DFT results

| formula | space group | case | measured | theory | remark | result |
|---|---|---|---|---|---|---|
| ILa3O4 | P4/mmm | - | - | AM05 | - | average ε_∞ 4.677; zero-frequency electronic refractive index (directional average) 2.163; birefringence (n_e − n_o) -0.163 |
| defect stannite CdIn2Te4 | - | - | - | r²SCAN | doubtful | average ε_∞ 8.354; zero-frequency electronic refractive index (directional average) 2.890 |
| Cd4Mg2S3SeTe2 | P1 | - | - | GGA-PBEsol | doubtful | average ε_∞ 6.411; zero-frequency electronic refractive index (directional average) 2.532 |
| Ge2S6Si | Fdd2 | - | - | r²SCAN | - | average ε_∞ 4.154; zero-frequency electronic refractive index (directional average) 2.038 |
| BaO3 | Aea2 | pressurized to 2.5 GPa | - | HLE16 | - | average ε_∞ 2.649; zero-frequency electronic refractive index (directional average) 1.628 |
| PSbSiZn | Cc | biaxially strained by +1.5% in the (001) plane | - | r²SCAN | doubtful | average ε_∞ 12.31; zero-frequency electronic refractive index (directional average) 3.509 |
| As2B2BaO7 | R32 | - | - | r²SCAN | - | average ε_∞ 3.413; zero-frequency electronic refractive index (directional average) 1.848; birefringence (n_e − n_o) -0.124 |
| Ge2O7ScY | C2 | - | - | r2SCAN+D3(BJ) | - | average ε_∞ 3.468; zero-frequency electronic refractive index (directional average) 1.862 |
| BrCaI2K | P1 | - | - | GGA-PBEsol | - | average ε_∞ 3.148; zero-frequency electronic refractive index (directional average) 1.774 |
| RbYLuF7 | Amm2 | on the lattice of CsYLuF7 | - | AK13 | - | average ε_∞ 2.004; zero-frequency electronic refractive index (directional average) 1.416 |
| MgO4SiZn | Cmc2_1 | - | - | GGA-PBEsol | - | average ε_∞ 3.838; zero-frequency electronic refractive index (directional average) 1.959 |
| Zn2PtO4 | Cmmm | - | - | DFT-LDA | doubtful | average ε_∞ 5.453; zero-frequency electronic refractive index (directional average) 2.335 |
| HgZn3S2Se2 | P3m1 | - | - | GGA-PBEsol | doubtful | average ε_∞ 7.838; lattice thermal conductivity at 300 K, averaged over x, y and z 3.021 W/(m K); lattice thermal conductivity κ_⊥ (normal to c) at 300 K 3.616 W/(m K); κ_L along the c axis at 300 K 1.830 W/(m K); Tr(κ_L)/3 at 300 K with zero isotopic mass variance 3.090 W/(m K); zero-frequency electronic refractive index (directional average) 2.800 |
| Cd2S2Se3Zn3 | Imm2 | uniaxially strained by -2.25% along [010], zero transverse strain | - | GGA-PBEsol | doubtful | average ε_∞ 7.135; zero-frequency electronic refractive index (directional average) 2.671 |
| HfNa2O6W | R-3 | - | - | r²SCAN | - | average ε_∞ 4.730; zero-frequency electronic refractive index (directional average) 2.175; birefringence (n_e − n_o) 0.019 |
| In2O3 | R-3 | +2.25% shear strain between [11-20] and [1-100] | unstrained In2O3 (Ia-3): electronic permittivity 4.08 (single crystal); unstrained In2O3 (cubic, Ia-3): refractive index 2.093 (at 589 nm) | r2SCAN+D4 | - | average ε_∞ 4.254; zero-frequency electronic refractive index (directional average) 2.063 |
| AlCsF4 | P4/mmm | - | - | r2SCAN+D4 | - | average ε_∞ 2.187; zero-frequency electronic refractive index (directional average) 1.479; birefringence (n_e − n_o) -0.025 |
| RbBiOTe | R3m | - | - | r²SCAN | doubtful: differences from other cells or methods may come from unequal k-meshes, smearings or other settings | average ε_∞ 8.753 |
| Al4As4GaInP2 | Cm | - | - | r2SCAN+D3(BJ)-ATM | - | average ε_∞ 8.760; zero-frequency electronic refractive index (directional average) 2.960 |
| Au2CaSSiTe3 | Cm | - | - | r2SCAN+D3(BJ)-ATM | doubtful | average ε_∞ 9.508; zero-frequency electronic refractive index (directional average) 3.083 |
| Mg2P3SbSi2 | C2 | constrained to the Mg2Si2P3As lattice | - | GGA-PBEsol | doubtful | average ε_∞ 10.34; zero-frequency electronic refractive index (directional average) 3.215 |
| orthorhombic BaO3Ti | - | under +3.38% shear between [100] and [001] | unstrained BaO3Ti (orthorhombic, Amm2): refractive index 2.395 (at 589 nm, least principal value); unstrained BaO3Ti (tetragonal perovskite, P4mm): electronic permittivity 5.3 (single crystal, ellipsometry) | AM05+U | - | average ε_∞ 5.394; zero-frequency electronic refractive index (directional average) 2.322 |
| ordered Rb1.5K0.5S | P-4m2 | - | - | GGA-PBEsol | - | average ε_∞ 3.248; zero-frequency electronic refractive index (directional average) 1.802; birefringence (n_e − n_o) 0.001 |
| BaBrClH | Pm | - | - | GGA-PBEsol | - | average ε_∞ 3.325; zero-frequency electronic refractive index (directional average) 1.823 |
| AlGaIn2P3Sb | P1 | - | - | GGA-PBEsol | doubtful | average ε_∞ 11.95; zero-frequency electronic refractive index (directional average) 3.457 |
| ordered Sr0.25Ca0.75O | Pm-3m | - | - | r2SCAN+D4 | - | average ε_∞ 3.531; zero-frequency electronic refractive index (directional average) 1.879; birefringence (n_e − n_o) 0.000 |
| InMg2NaS2Se2 | Fmm2 | - | - | GGA-PBEsol | - | average ε_∞ 4.771; zero-frequency electronic refractive index (directional average) 2.184 |
| BeMg3SeTe3 | P3m1 | - | - | AK13 | - | average ε_∞ 4.654; zero-frequency electronic refractive index (directional average) 2.157 |
| CaHf2MgO6 | Imm2 | - | - | r2SCAN+D3(BJ)-ATM | - | average ε_∞ 4.038; zero-frequency electronic refractive index (directional average) 2.010 |
| HfO6Ti2 | C2 | - | - | r2SCAN+D3(BJ)-ATM | - | average ε_∞ 4.921; zero-frequency electronic refractive index (directional average) 2.218 |
| CaZn4Se4Te | Imm2 | +3% shear strain between [100] and [010] | - | GGA-PBEsol | doubtful | average ε_∞ 7.083; zero-frequency electronic refractive index (directional average) 2.662 |
| Bi3O2S4Y | Cm | - | - | GGA-PBEsol | - | average ε_∞ 11.99; zero-frequency electronic refractive index (directional average) 3.463 |